Calculated properties

## CdZnS2 (space group R3m), -1.5% biaxial strain in the (10-10) plane
Stillinger-Weber (force field) results
lowest ω_opt(Γ) (< 0 if imaginary): 106.7 cm^-1

## MgSiP2 (space group R-3m)
PBE+D3(BJ) results
remark: doubtful: it includes the strain energy of another functional's geometry
formation energy: -0.29 eV per atom

## wurtzite InN (space group P6_3mc), +1% biaxial strain in the (0001) plane
GGA-PBEsol results
strain perpendicular to the (0001) plane: -0.822 %

## Zn2SSe (space group P3m1)
GGA-PBEsol results
formation energy: -0.72 eV per atom

## rhombohedral Al4C3 (space group R-3m), +3.6% biaxial strain in the (11-20) plane
GGA-PBEsol results
average volume per atom: 12.3 Å3/atom
experiment: unstrained Al4C3 (R-3m): volume = 11.42 Å³/atom (diffraction)

## Pb2SSe (space group P-1), P-1 order
PET-OMat-S (machine-learned potential) results
K_0: 49 GPa

## SbSBr, ultrathin sheet
DFT-LDA results
E_vac − E_CBM: 5.51 eV

## bcc Fe (space group Im-3m)
r2SCAN meta-GGA results
average volume per atom: 11.7 Å3/atom
experiment: volume = 11.76 Å³/atom (298 K, diffraction)

## SiO2 (space group P6_222)
GGA-PBEsol results
calculated lowest direct band-gap energy E_dir: 5.833 eV
experiment: SiO2 (P42/mnm): optical gap = 8.75 eV (single crystal, 290 K, optical absorption threshold)

## Ga2AlSb3 (space group Cm)
PET-OMat-S (machine-learned potential) results
total-energy difference E − E(ordered Imm2): -0.271 meV atom⁻¹

## Sr2HfPbO6 (space group P4/mmm)
GGA-PBE results
density: 7.331 g/cm3
average nearest-neighbour interatomic distance: 2.254 angstrom
unit-cell edge length a: 4.210 angstrom
c: 8.397 angstrom
average Pb-site bond length (6 nearest neighbors): 2.123 angstrom

## Al4P2AsSb (space group Cm), +1.5% uniaxial strain along [010]
GGA-PBE results
electron effective mass: 0.35 m_0

## Mo2S3Se, ultrathin sheet, +1.2% biaxial strain in its plane
GFN1-xTB (tight binding) results
calculated lowest direct band-gap energy E_dir: 1.265 eV

## 2H-Si, +1% biaxial strain in the (10-10) plane, other dimensions held
SCC-DFTB (tight binding) results
calculated lowest direct band-gap energy E_dir: 0.994 eV
experiment: unstrained Si (phase not stated): smallest direct gap = 3.4 eV (4.2 K, at the Γ point)

## LaHg2 (space group P6/mmm), -2% biaxial strain in the (0001) plane
GGA-PBE results
remark: without LO-TO splitting
highest Γ-point phonon frequency: 121 cm^-1

## GeSb2Te4 (space group I-4m2)
GGA-PBEsol results
formation energy: 0.00 eV per atom
experiment: GeSb2Te4 (layered tetradymite-like, R-3m): formation enthalpy = -79.14 kJ/mol (298 K, silver-saturated, extrapolated from 455-505 K, EMF of galvanic cells)

## Ag3CuNi2Sn2 (space group Pm)
vdW-DF-cx results
remark: doubtful: it includes the strain energy of another functional's geometry
formation energy: 0.06 eV per atom

## ReMnAl2Pb2 (space group P-4m2)
PET-OMat-S (machine-learned potential) results
c44: 45.83 GPa

## MgSnAs2 (space group R3m), -4.5% uniaxial strain along [0001]
GGA-PBEsol results
⟨ε_⊥⟩: 1.010 %

## body-centered cubic Ru
GGA-PBE results
average volume per atom: 14.2 Å3/atom
experiment: Ru (P63/mmc): volume = 13.55 Å³/atom (diffraction)

## C40 CrSi2
GGA-PBEsol results
calculated lowest direct band-gap energy E_dir: 0.527 eV
experiment: smallest direct gap = 0.67 eV (optical absorption)

## GeSi3O8 (space group P3), +2.4% biaxial strain in the (0001) plane, other dimensions held
AM05 results
total energy per atom referenced to zero strain: 4.439 meV atom⁻¹
mean in-plane stress (negative in compression): 1.805 GPa

## Cs2SnI6 (space group Fm-3m), -1% uniaxial strain along [001]
r2SCAN meta-GGA results
remark: without LO-TO splitting
highest Γ-point phonon frequency: 160 cm^-1

## BaMgPCl (space group P4/nmm)
GGA-PBEsol results
formation energy: -1.30 eV per atom